Simulation summary

PbTlBr3 [Cmcm] by HSEsol → computed electronic band gap 3.04 eV
scheelite-type WBaO4 by HSE06 → computed electronic band gap 6.30 eV
Li2FeSiO4 [Pmn21] by r2SCANh → computed electronic band gap 2.91 eV
Bi4Si3O12 [I-43d] by DD-r2SCANH with spin-orbit coupling → computed electronic band gap 5.82 eV; vs observed: optical gap = 4.35 eV (single crystal, transmission cut-off wavelength)
CdMgO2 [Pna21] by r2SCANh → computed electronic band gap 2.70 eV
HgMg3O4 [Cm] by HSE06 → computed electronic band gap 2.17 eV
ZrPbO4 [P2/c] by DD-r2SCANH with spin-orbit coupling → computed electronic band gap 3.81 eV
Sr2Zn6Si3 [P-62m] by r2SCAN → computed electronic band gap 0.00 eV